Compound; Symmetry; Case; Functional; Remark; Calculated minimum direct band gap [eV]; experiment
antifluorite Li2O; -; pressurized to 12 GPa; HSE06@PBE; -; 8.031; -
alpha-Zn3P2; P42/nmc; -; WC; -; 0.234; band gap = 1.5 eV
La3YO6; No. 156; (0001) plane strained biaxially by -0.5%; PBE; -; 4.016; -
Li2ZrWO6; No. 146; -; LDA; -; 3.196; -
Li4In3GaSe8; No. 160; (0001) plane strained biaxially by -0.5%; PBE0@PBE; -; 1.644; -
SnGeS3Se; P3m1; -; r2SCAN; doubtful: the gap is so narrow that the bands may be crossed or inverted; 0.786; -
TaNbO5; No. 63; -; HSE03; -; 2.347; -
Li2VNbO6; Fm-3m; -; HSE03; -; 1.482; -
Cu3TaTe4; P-43m; -; HSEsol; -; 2.285; -
GeBi4Te7; No. 164; -2.25% strain along [1-100], no Poisson relaxation; HSE06@PBE; -; 0.634; unstrained GeBi4Te7 (P-3m1): band gap = 0.22 eV (0 K)
GaAlN2; No. 156; -; PBEsol0; -; 4.795; -
WMoSe4; No. 187; (0001) plane strained biaxially by +1%; HSE06@PBE; -; 1.856; unstrained WMoSe4 (alloy, P63/mmc): smallest direct gap = 1.6 eV (80 K, reflectance)
GaAl3N4; P3m1; +1.6% uniaxial strain along [0001]; LAK; -; 4.041; Al0.75Ga0.25N (alloy, wurtzite, P63mc): band gap = 5.25 eV (film, 300 K, deep-UV photoluminescence)
In2Ag4Cl5Br; No. 156; (10-10) plane strained biaxially by +2%; HSE06@PBE; -; 2.796; -
CdZn2O3; No. 8; -; PBE+D3; -; 0.368; -
anatase-type ZrO2; -; -; SCAN; -; 4.698; ZrO2 (monoclinic, P21/c): smallest direct gap = 5.3 eV (electron energy loss spectroscopy)
willemite-II Si3N4; -; [001] axis strained uniaxially by +0.8%; GFN1-xTB (tight binding); -; 4.835; unstrained Si3N4 (cubic spinel, Fd-3m): band gap = 4.8 eV (powder, soft X-ray absorption and emission spectroscopy)
WMoO6; No. 4; -; HSE06@PBE; -; 2.867; -
MgZnF4; No. 65; -; RPBE; -; 5.206; -
chalcopyrite CuGaSe2; -; [110] axis strained uniaxially by -1%; PBEsol; -; 0.150; unstrained CuGaSe2 (chalcopyrite, I-42d): band gap = 1.68 eV (300 K)
TiSiC2; P3m1; -2.4% biaxial strain in the (0001) plane; GLLB-SC; -; 1.681; -
Al3V3N8; No. 166; -4.5% biaxial strain parallel to (0001), zero out-of-plane strain; LDA; -; 0.290; -
KScHf2O6; No. 38; pressurized to 10 GPa; PBEsol; -; 3.747; -
Cd2WMoO8; No. 3; -; PBE; -; 2.534; -